{"formula": "K₃Cl₂Br", "sg": "P3̄m1, No. 164", "xc": "PBE+D3(BJ)", "volume [Å³ per atom]": 28.0}
{"formula": "NbMoS₄", "sg": "P2/m, No. 10", "xc": "PBE+D3(BJ)", "mean distance from the Nb site to its 6 nearest neighbours [Å]": 2.455}
{"formula": "ScIn₂AlO₆", "sg": "P6̄m2, No. 187", "case": "on the lattice of ScGa2AlO6", "xc": "GGA-PBE", "calculated band gap [eV]": 2.89}
{"formula": "α-Fe", "case": "started as Fmmm", "xc": "GGA-PBE", "density of states within about 0.2 eV of the Fermi level [states/eV per atom]": 0.968, "mean Fermi velocity [10⁵ m/s]": 3.996, "spin polarisation near the Fermi level [%]": 45.98, "shear modulus (Hill average) [GPa]": 83.55, "Young's modulus (Hill average) [GPa]": 219.6, "elastic constant C11 [GPa]": 287.0, "experiment": "shear modulus 83 GPa (298 K), Young's modulus 210 GPa (welded), C11 234 GPa (single crystal, 300 K)"}
{"formula": "CoBr2", "case": "sheet, +1.6% uniaxial strain along a shortest lattice vector", "xc": "revPBE", "calculated band gap [eV]": 0.21}
{"formula": "MgZnF₄", "sg": "Cmmm, No. 65", "case": "+1.6% uniaxial strain along [010], other dimensions held", "xc": "PET-MAD-S 1.6 (machine-learned potential)", "energy relative to the unstrained cell [meV/atom]": 1.789, "uniaxial stress, positive in tension [GPa]": 3.116}
{"formula": "CuGaCl₄", "sg": "Cmmm, No. 65", "xc": "PBE+D3", "volume [Å³ per atom]": 21.1, "experiment": "CuGaCl4 (P-42c): volume 24.90 Å³/atom (288 K, diffraction)"}
{"formula": "Ga2SbBr", "sg": "R-3m", "xc": "GGA-PBE", "remark": "without LO-TO splitting", "highest zone-center phonon frequency [cm⁻¹]": 139}
{"formula": "Tl₃SbTe₃", "sg": "R3m, No. 160", "case": "+2.25% shear strain between [0001] and [11-20]", "xc": "r2SCAN+rVV10", "calculated smallest direct gap [eV]": 0.421}
{"formula": "Cs₃ZnBr₅", "sg": "I4/mcm, No. 140", "xc": "LDA", "calculated smallest direct gap [eV]": 3.466}
{"formula": "PbCo3Mn4O12", "sg": "R-3", "xc": "r²SCAN", "largest spin moment on one atom [μB]": 3.810}
{"formula": "BaZrGa₆", "sg": "P4/mmm, No. 123", "xc": "PET-OMat-S (machine-learned potential)", "elastic constant C44 [GPa]": 35.31}
{"formula": "CaZnCl₄", "case": "2D slab", "xc": "r²SCAN", "ionization potential [eV]": 8.34}
{"formula": "TaNbCN", "sg": "P6̄m2, No. 187", "case": "-1% biaxial strain in the (0001) plane", "xc": "GGA-PBEsol", "density of states within about 0.2 eV of the Fermi level [states/eV per atom]": 0.479, "energy relative to the unstrained cell [meV/atom]": 5.437, "mean in-plane stress, positive in tension [GPa]": -7.651}
{"formula": "rock-salt SiC", "sg": "Fm3̄m, No. 225", "xc": "r²SCAN", "density of states within about 0.2 eV of the Fermi level [states/eV per atom]": 0.124}
{"formula": "LaLuAl₂O₆", "sg": "R32, No. 155", "xc": "r²SCAN", "volume [Å³ per atom]": 10.4}